Calculated properties

We ran DD-RSH-CAM on Ru<sub>Ga</sub> in zinc-blende GaP (F-43m) and found that its Ru–P nearest-neighbour bond length for charge +1 is 2.26 Å, its Ru displacement from the ideal lattice site, charge state +1 is 0.06 Å, its Ru–P nearest-neighbour bond length for charge 0 is 2.26 Å, its Ru displacement from the ideal lattice site, charge state 0 is 0.07 Å, its Ru–P nearest-neighbour bond length for charge -1 is 2.24 Å and its Ru displacement from the ideal lattice site, charge state -1 is 0.25 Å.
When the isolated neutral Co–Sb diatomic system (lowest state identified, spin-unrestricted SCF) is calculated with scalar-relativistic r2SCAN, the number of spin-up minus spin-down electrons with the atoms 0.3 Å apart is 0.00, the number of spin-up minus spin-down electrons with the atoms 0.35 Å apart is 2, the number of spin-up minus spin-down electrons with the atoms 0.4 Å apart is 0.00, the number of spin-up minus spin-down electrons with the atoms 0.45 Å apart is 2, the number of spin-up minus spin-down electrons with the atoms 0.5 Å apart is 2 and the number of spin-up minus spin-down electrons with the atoms 0.6 Å apart is 2.
When a surface O atom (bonded to H and Hf; 0.5 Å above the adsorbate-free surface's top heavy atom) beside reacted EtOH (split into C2H5O (on Hf) and H (on O)) on bare monoclinic HfO2(001) (coverage 0.95 per nm²) is calculated with r2SCAN ΔSCF on r2SCAN+rVV10 geometries (remark: its lab check passed, but had no case like this; the surface is metastable, as it has a lower form; other products may be lower), the O 1s binding energy (referenced to the vacuum level of the adsorbate-free surface, calibrated to one measured line) is 536.69 eV, the ΔBE(O 1s) vs. the substrate peak is 0.64 eV, the O 1s core-level shift excluding final-state screening, relative to the same line of the substrate is -0.33 eV and the final-state relaxation term in BE(O 1s) − BE(substrate O 1s) is 0.97 eV.
When the gas-phase dissociative electron attachment e⁻ + SnMe2Br2 → SnMe2Br + Br⁻ is calculated with B2GP-PLYP-D3(BJ)//ωB97X-D3(BJ) (remark: not checked against measurements), the minimum energy thermochemically required for the reaction at 0 K is 0.24 eV.
We ran r2SCAN on an O atom (bonded to 1 In, 1 Ga and 2 Zn; 2.36 Å from the defect) at an O vacancy (charge 0; the missing O was bonded to 2 Ga and 1 Zn; nearest metals Ga at 1.5 Å, Ga at 1.6 Å, Zn at 1.9 Å, Zn at 3.1 Å and Ga at 3.7 Å) in amorphous InGaZnO4 of low density (5.24 g/cm³) (remark: not checked against measurements; a learned potential made the glass; with the core hole its sign may differ) and found that its O 1s binding energy shift without final-state effects, relative to the O average in the defect-free film is 0.64 eV and its initial-state ΔBE(O 1s) vs. the same atom without the defect is 0.13 eV.
When the reaction ZrI2* + H* → ZrI* + HI* on Si-terminated ZrSi2(021) (axes c < a < b) is calculated with harmonic transition-state theory on rev-vdW-DF2 (remark: this method missed its lab check on barriers; probably too high; only an estimate, as no saddle converged), the log10 of the site-normalized forward rate constant in s⁻¹ at unit coverages, 200 °C is -11.4, the log10 of the site-normalized forward rate constant in s⁻¹ at unit coverages, 300 °C is -6.9, the log10 of the site-normalized forward rate constant in s⁻¹ at unit coverages, 400 °C is -3.7 and the log10 of the reverse rate constant in s⁻¹ at 300 °C, per site at unit coverages is 10.3.
When columnar-ordered La-substituted wurtzite AlN (La on 25% of cation sites, filled columns parallel to the c axis) (unstressed, Al<sub>36</sub>La<sub>12</sub>N<sub>48</sub> simulation cell, polarization switching of 48 f.u. along the lowest unconstrained path identified) is calculated with r2SCAN+rVV10, the volume per cation site (TS) is 25.42 Å³, the c/a ratio in the transition-state geometry is 1.622 and the calculated bandgap energy (at the transition state) is 2.25 eV.
We ran ωB97M-V//ωB97X-D3(BJ) on the gas-phase dissociation SiClBr2I⁺ → SiClBr2⁺ + I (remark: not checked against measurements) and found that its reaction energy for dissociation at 0 K is 0.87 eV.
We ran rev-vdW-DF2 on r2SCAN+rVV10 geometries on one Ag atom on free-standing pristine graphene (remark: not checked against measurements) and found that its permeation barrier across the sheet, referenced to the landing site is 10.77 eV.
We ran r2SCAN on phosphorus at the coincidence-lattice interface of iridium (111) with the (0001) face of β-phase Si<sub>3</sub>N<sub>4</sub> (most open Ir site, solute density 1/1.60 nm⁻², coincidence cell 25:3, twist 30°, ε(Si<sub>3</sub>N<sub>4</sub>) = 3.2%, 3.2%) (remark: not checked against measurements; an idealized interface, with no sites tried inside the Si3N4) and found that its segregation energy relative to a substitutional site in bulk Ir (negative = favorable segregation) is -2.07 eV.
We ran r2SCAN+rVV10 on wurtzite GaN with Sc on 25% of the cation sites (stress-free, one quasi-random Ga36Sc12N48 cell) (remark: not checked against measurements) and found that its electromechanical coupling coefficient k_t² is 7.2 %.
When Hf(NEt2)4 adsorbed on β-Si3N4(0001) with 6.0 NH2 and 6.0 NH per nm² (coverage 0.67 per nm², intact) is calculated with rev-vdW-DF2//r2SCAN+rVV10 (remark: not checked against measurements), the binding energy to the surface (negative if bound) is -0.83 eV.
We ran r2SCAN+rVV10 on the reaction Zr-O + H2 → Zr-H + H-O of one molecule with one Zr-O bond in amorphous-phase ZrO<sub>2</sub> (single reaction site picked for a low TS: breaking bond 2.07 Å, first shell of attacked Zr 6 O, first shell of leaving O 3 Zr, angles to the bond at leaving atom 126° and 129°) (remark: barely checked against measurements; a learned potential made the glass; other bonds change too; probably about 0.2 eV too low, to judge by coupled cluster on molecules; the search is unsure in glasses with a metal; the attacked bond doesn't fully break; a higher saddle may lie on the way) and found that its ΔE‡ (relative to the separated gas molecule and glass) is 0.85 eV and its energy barrier relative to the most stable pre-reaction complex at the bond is 0.37 eV.
We ran optB88-vdW//PBE0-D3(BJ) on the gas-phase reaction WO2Cl → WO2 + Cl and found that its ΔH<sub>r</sub>(T = 298 K) is 454.1 kJ/mol.
We ran RPBE + Boltzmann transport with electron-phonon scattering on Heusler ScCu<sub>2</sub>Ga (remark: the same calculation in r2SCAN missed its lab check) and found that its ρ<sub>ph</sub>(295 K) is 20.2 μΩ-cm and its electron mean free path at 295 K, ρλ/ρ<sub>ph</sub> is 6.45 nm.
When the gas-phase reaction SbH2(iPr) → SbH2 + iPr is calculated with a collision-limit estimate on r2SCAN-D4//PBE0-D3(BJ) (remark: not checked against measurements), the log10(k∞,max/s⁻¹) at 200 °C is -1.8, the log10(k∞,max/s⁻¹) at 300 °C is 1.7 and the log10(k∞,max/s⁻¹) at 400 °C is 4.2.
We ran optB88-vdW//rev-vdW-DF2 on CH<sub>3</sub>C(C)C(C)CH<sub>2</sub>* + O* → CH<sub>2</sub>C(C)C(C)CH<sub>2</sub>* + OH* on Ru(0001) (remark: not checked against measurements) and found that its reaction energy with each species adsorbed separately is 0.78 eV.
When an isolated pair of neutral Si and Rb atoms (lowest electronic state found, spin-unrestricted) is calculated with scalar-relativistic r2SCAN, the number of spin-up minus spin-down electrons with the atoms 0.2 Å apart is 1, the number of spin-up minus spin-down electrons with the atoms 0.25 Å apart is 3, the number of spin-up minus spin-down electrons with the atoms 0.3 Å apart is 3, the number of spin-up minus spin-down electrons with the atoms 0.35 Å apart is 3, the number of spin-up minus spin-down electrons with the atoms 0.4 Å apart is 3 and the number of spin-up minus spin-down electrons with the atoms 0.45 Å apart is 3.
We ran r2SCAN on an In atom (neighbours O at 2.12, 2.12, 2.15, 2.18 and 2.20 Å; nearest metal Ga at 2.97 Å; 3.4 Å from the defect) at an O vacancy holding two H (charge +1; as two H on metals; the missing O was bonded to 1 In, 1 Ga and 2 Zn; nearest metals Ga at 1.7 Å, Zn at 1.9 Å, Zn at 2.3 Å, In at 2.8 Å and Zn at 3.5 Å) in a-InGaZnO (In:Ga:Zn = 1:3:2) (remark: a learned potential made the glass; this method's Ga and In couplings were 30 to 70% too small in two measured radicals; the isotropic part lacks core polarization; this form is never the stable one in HSE06) and found that its isotropic hyperfine constant A<sub>iso</sub> of ¹¹⁵In is -6.5 MHz, its principal value of A(¹¹⁵In) with the smallest magnitude is -1.7 MHz, its principal ¹¹⁵In hyperfine coupling constant of intermediate magnitude is -8.4 MHz and its principal hyperfine parameter A<sub>ii</sub> of ¹¹⁵In (largest in magnitude) is -9.5 MHz.
We ran HSE06 (partly with r2SCAN force constants) + T-matrix and Boltzmann transport on Li<sub>Mg</sub> in rock-salt MgO ([defect] = 1×10²⁰ cm⁻³, q = -1, ignoring scattering from mobile carriers) (remark: the same calculation in r2SCAN missed its lab check on dopants that give free carriers; the defect's scattering is probably a little low) and found that its mean phonon-defect scattering rate at 2 THz (force-constant perturbation only) is 0.10 ns⁻¹, its mean phonon-defect scattering rate at 3 THz (force-constant perturbation only) is 0.96 ns⁻¹, its mean phonon-defect scattering rate at 4 THz (force-constant perturbation only) is 14 ns⁻¹, its mean phonon-defect scattering rate at 6 THz (force-constant perturbation only) is 50 ns⁻¹, its mean phonon-defect scattering rate at 8 THz (force-constant perturbation only) is 46 ns⁻¹ and its mean phonon-defect scattering rate at 12 THz (force-constant perturbation only) is 92 ns⁻¹.
We ran ωB97M-V//r2SCAN+rVV10 with a CCSD(T) cluster correction on the reaction O-H* + SiMe3(OMe) + NH3 → O-SiMe3* + MeOH + NH3 (first ligand exchange) on α-cristobalite SiO2(101) with 4.9 single silanols per nm² (1.63 nm² cell) (remark: not checked against measurements) and found that its co-adsorption energy of the two molecules in the initial state, with negative values meaning binding is -1.47 eV, its overall reaction energy, from separated reactants to separated products is -0.38 eV, its reaction energy ΔE, separated reactants → adsorbed products (before desorption) is -1.42 eV and its ΔE<sub>des</sub> for release of both gas-phase products is 1.04 eV.
We ran rev-vdW-DF2//r2SCAN+rVV10 on the removal of one surface atom as TiF3(g) on TiN(111), with a full layer of O in the places of the next N, after adsorbing 19.4 F per nm² (0.93 nm² cell) (remark: not checked against measurements; a rebuilt layer, which a real surface needn't reach; an upper bound) and found that its removal energy at the easiest site found, with any ligands taken from the surface is 3.21 eV.
When the reaction CoF<sub>4</sub>⁺(g) → CoF<sub>3</sub>(g) + F⁺(g) is calculated with ωB97M-V//ωB97X-D3(BJ) (remark: not checked against measurements; the double hybrid and the other functionals disagree; a ground state's spin is unsure), the reaction energy for dissociation at 0 K is 4.78 eV.
We ran LDA on (Ca, H) co-doped anatase TiO<sub>2</sub> (1 Ca_Ti + 2 H_i in 8 f.u.) (minimum-energy configuration among those examined, symmetry P1, at zero applied stress, ideal anatase axes ordered a ≤ b) (remark: the same calculation in r2SCAN+rVV10 missed its lab check) and found that its soft-mode wavenumber along a is 281 cm^-1, its soft-mode frequency along the b axis is 148 cm^-1, its soft-mode wavenumber along c is 265 cm^-1, its soft-mode fraction of the ionic dielectric constant along a is 0.16, its relative contribution of the soft mode to the lattice dielectric constant along b is 0.20 and its c-axis soft-mode contribution normalized to the c-axis ionic dielectric constant is 0.20.
We ran PBEsol on r2SCAN+rVV10 geometries on the 3-cation-layer rutile (P42/mnm) SnO<sub>2</sub>(100) slab in vacuum (without adsorbed species) (remark: not checked against measurements) and found that its E<sub>surf</sub> (mean of both faces) is 1.27 J m⁻², its ΔE vs. bulk rutile (P42/mnm) is 802.1 meV per cation and its magnitude of the vacuum-level offset between the two faces is 0.00 eV.
When Ti<sub>i</sub> in zinc-blende BP (F-43m) (atoms exchanged with reservoirs of the pure elements) is calculated with HSE06 (remark: a lower state may be missing; a hybrid suits this metal reservoir poorly; not checked against measurements), the formation energy with the Fermi level at midgap is 4.24 eV, the most stable charge state with the Fermi level at midgap is 1 e, the defect formation energy at the valence band maximum (q = +2) is 2.90 eV, the defect formation energy at the valence band maximum (q = +1) is 3.26 eV, the defect formation energy at the valence band maximum (q = 0) is 4.62 eV and the defect formation energy at the valence band maximum (q = -1) is 6.37 eV.
We ran r2SCAN on an In atom (bonded to 5 O; 2.81 Å from the defect) at interstitial H (charge -1; as a hydroxyl; nearest metals Ga at 2.4 Å, Ga at 2.6 Å, Zn at 2.6 Å, In at 2.7 Å and In at 2.8 Å) in a-InGaZnO (In:Ga:Zn = 5:1:3) (remark: such values missed their lab check, which had only other elements; a learned potential made the glass; it may ionize in a larger cell; metals trap two of the electrons, and in HSE06 such forms are almost never as stable as charge +1; includes a lasting rearrangement of the glass) and found that its indium-115 quadrupolar coupling C_Q is -133 MHz and its η<sub>Q</sub> is 0.75.
When the reaction Mo((CH3)3CN)2(N(CH3)2)* → Mo((CH3)3CN)(N(CH3)2)* + (CH3)3CN* on Si-terminated tetragonal MoSi2(112) is calculated with RPBE//rev-vdW-DF2 (remark: this method puts whole depositions too far uphill), the reaction energy with each species adsorbed separately is -0.83 eV.
When a Ga atom (bonded to 5 O; to 4 O without the defect; 3.63 Å from the defect) at an O vacancy holding one H (charge -1; as H on metal; the missing O was bonded to 2 In and 1 Ga; nearest metals Ga at 1.9 Å, In at 2.2 Å, In at 2.5 Å, In at 3.5 Å and In at 3.7 Å) in a-InGaZnO (In:Ga:Zn = 3:1:1) is calculated with r2SCAN (remark: such values missed their lab check; a learned potential made the glass; it may ionize in a larger cell; metals trap two of the electrons, and in HSE06 such forms are almost never as stable as charge +1), the ⁷¹Ga quadrupole coupling constant (C_Q) is -10.5 MHz and the η<sub>Q</sub> is 0.69.
We ran PBEsol on LaAu (Cmcm) (axes a < c < b) and found that its lattice parameter along the a axis is 3.937 Å, its lattice parameter b is 11.375 Å and its lattice parameter c is 4.756 Å. Experiment gives LaAu (Cmcm) a = 3.95, b = 11.2, c = 4.78 Å (on the paper's own axes).
When the (As<sub>Si</sub>–O<sub>C</sub>) defect complex in 4H-SiC (P6<sub>3</sub>mc) (global-minimum configuration found for each charge state) is calculated with r2SCAN (remark: not checked against measurements), the relaxation volume ΔV<sub>rel</sub> of the +1 charge state, Fermi energy at the valence band edge is 4.2 Å³, the trace of the relaxation volume tensor for q = +1, E<sub>F</sub> at the CBM is 4.6 Å³, the ∂E^f/∂ε<sub>biax</sub>, (001) plane, tensile ε > 0, q = +1, E<sub>F</sub> = VBM is -198 meV/%, the dE_f/dε for uniaxial stress ∥ [100] (ε > 0 in tension, q = +1, E<sub>F</sub> = E<sub>VBM</sub>, min. over orientations) is -129 meV/% and the upper limit over orientations of the formation energy vs. tensile strain slope, uniaxial stress along [100], charge +1, Fermi energy at the valence band edge is 21 meV/%.
We ran ωB97M-V//ωB97X-D3(BJ) on gaseous SbOBr2 (name: dibromooxoantimony) (remark: not a one-electron transition, so may not be a spectrum's first strong band) and found that its oxygen 2p content of the orbital vacated by vertical electron removal is 91 %, its bromine 4p content of the orbital vacated by vertical electron removal is 7 % and its root-mean-square orbital radius r<sub>rms</sub> of the electron removed by vertical ionization is 1.2 Å.